Rb₂NO₂Cl in No. 38 by r2SCAN+rVV10 → cell volume per atom 21.6 Å3/atom
PtBiI in No. 129 by r2SCAN+rVV10 → cell volume per atom 28.3 Å3/atom
ordered Bi₂Te₂.₅S₀.₅ in No. 187 by HSE06+D3 → cell volume per atom 31.2 Å3/atom
KLuS₂ (potassium lutetium sulfide) in No. 166 by HSE → cell volume per atom 25.0 Å3/atom [experimental value: volume = 24.61 Å³/atom (301 K, diffraction)]
stannite HgCu₂SiTe₄ in No. 121 by r2SCAN+rVV10 → cell volume per atom 27.5 Å3/atom
HfZrAu in I4mm by r²SCAN → cell volume per atom 20.7 Å3/atom
PbIn₃Ag₂ in No. 42 by r²SCAN → cell volume per atom 23.5 Å3/atom
Ba(SCN)₂ (barium thiocyanate) in No. 15 by r²SCAN → cell volume per atom 21.7 Å3/atom [experimental value: volume = 21.29 Å³/atom (diffraction)]
TlHg₂Sm₂K in No. 123 by r²SCAN → cell volume per atom 29.9 Å3/atom
Lu₂B in No. 164 by r²SCAN → cell volume per atom 19.6 Å3/atom
VO₂F (vanadium dioxide fluoride) in No. 9 by r²SCAN → cell volume per atom 12.1 Å3/atom
AlZnRbP₂ in No. 62 by r²SCAN → cell volume per atom 21.8 Å3/atom